When CaS (Fm-3m) is measured, the smallest direct gap is 5.3 eV. When rock-salt CaS is calculated with PBEsol+D3(BJ), the calculated minimum direct band gap is 2.959 eV.
We ran optB88-vdW on PtSeTe [P3m1, No. 156] and found that its density of states within about 0.2 eV of the Fermi energy is 0.346 states/eV per atom.
We ran DFT (PBEsol) on Au3Cl2Br [Immm] (remark: doubtful: it includes the strain energy of another functional's geometry) and found that its E_f is 0.19 eV per atom.
When Zn2AsBr [R3m, No. 160] is calculated with PBE+D3, the E_f is -0.43 eV per atom.
When MoW2S5Se [Cm, No. 8] (+2% strain along [010], no Poisson relaxation) is calculated with PET-MAD-S 1.6+D3(BJ) (machine-learned potential), the E_strained − E_unstrained is 5.408 meV/atom and the uniaxial stress σ (positive in tension) is 4.620 GPa.
We ran PET-MAD-S 1.6 (machine-learned potential) on HfSi [P6_3/mmc, No. 194] (optimized from the NiAs prototype) (remark: doubtful: it relaxed to a cell whose proportions differ from the given one's by over 8%) and found that its ΔE relative to Cmmm is -42.84 meV/atom.
We ran DFT (LDA) on a sheet of GaTe (-1.2% biaxial strain in its plane) and found that its E_vac − E_CBM is 3.93 eV.
We ran PET-OMat-S (machine-learned potential) on Ge3Sn3N8 [R3] and found that its E_f is 0.18 eV per atom.
We ran PET-OMat-S+D3(BJ) (machine-learned potential) on MoWS3Se [Cm, No. 8] (biaxial ε_∥ = +1.5%, (100) plane) and found that its E_strained − E_unstrained is 6.487 meV/atom and its ⟨σ_∥⟩ (tension positive) is 3.670 GPa.
We ran PET-MAD-S 1.6 (machine-learned potential) on InGa2N3 [P-3m1, No. 164] and found that its Voigt–Reuss–Hill shear modulus is 117.7 GPa, its Young's modulus (Voigt–Reuss–Hill average) is 300.3 GPa, its C11 is 413.0 GPa, its C12 is 156.7 GPa, its C13 is 100.3 GPa and its C33 is 471.4 GPa.
We ran DFT (PBE) on Sn5Si7 [P3m1, No. 156] (biaxial ε_∥ = +1.6%, (10-10) plane) and found that its calculated bandgap energy is 0.00 eV.
Measurements on unstrained SiO2 (P3121) find a volume of 12.62 Å³/atom (diffraction). We ran CHGNet 0.3.0 (machine-learned potential) on SiO2 [P6322] (-1.5% biaxial strain in the (11-20) plane) and found that its volume per atom is 15.6 Å³ per atom.
We ran DFT (PBEsol) on TaSbO5 [P2/m, No. 10] (biaxial ε_∥ = +2.4%, (001) plane) (remark: doubtful) and found that its E_strained − E_unstrained is 19.43 meV/atom.
When ordered Si0.5Ge0.5 [Amm2, No. 38] (biaxial ε_∥ = -1.2%, (100) plane) is calculated with Tersoff (force field), the E_strained − E_unstrained is 3.730 meV/atom and the ⟨σ_∥⟩ (tension positive) is -2.390 GPa.
We ran DFT (PBEsol) on In4PAs2Sb [I-42m, No. 121] and found that its unit-cell edge length a is 6.152 Å, its length of lattice vector c is 12.24 Å, its calculated density is 5.462 g cm⁻³ and its ⟨d_NN⟩ is 2.609 Å.
When Bi2RuFeO6 [Pmm2] is calculated with PET-OMat-S (machine-learned potential), the volume per atom is 14.7 Å³ per atom.
As measured, C (diamond, Fd-3m) at ambient pressure has a hole mass of 0.75 m_e (Hall effective mass). We ran DFT (LDA) on C [Fd-3m, No. 227] (at 4 GPa) and found that its orientationally averaged effective hole mass (harmonic average) is 0.346 mₑ.
When GeSc2SeTe3 [Imm2, No. 44] (biaxial ε_∥ = -3.6%, (001) plane) is calculated with SevenNet-l3i5 (machine-learned potential), the volume per atom is 27.1 Å³ per atom.
We ran DFT (PBE) on CrSb [P63/mmc] (on the lattice of CrAs) (remark: doubtful) and found that its average Fermi velocity is 3.357 10⁵ m/s.
We ran LDA (VWN) on Fe2MoB4 [Immm, No. 71] (uniaxial strain ∥ [001]: -1.5%) and found that its magnetic moment is 0.18 μ_B/atom.
We ran DFT (PBEsol) on Ni6Pd [Immm, No. 71] (biaxial ε_∥ = +0.8%, (010) plane) and found that its unit-cell edge length a is 2.548 Å, its b is 3.423 Å, its length of lattice vector c is 17.82 Å, its calculated density is 9.797 g cm⁻³, its ⟨d_NN⟩ is 2.448 Å and its shortest Ni nearest-neighbour distance is 2.427 Å.
As measured, Os (P63/mmc) has a volume of 13.98 Å³/atom (diffraction). When Os [P63/mmc] is calculated with DFT (PBE), the volume per atom is 14.2 Å³ per atom.
We ran r2SCAN+rVV10 on Al6PAs3Sb2 [Pmm2, No. 25] (+2.4% strain along [010], no Poisson relaxation) and found that its calculated minimum direct band gap is 0.949 eV.
We ran DFT (r2SCAN) on In2CdSiO6 [P-6m2, No. 187] and found that its volume per atom is 12.7 Å³ per atom.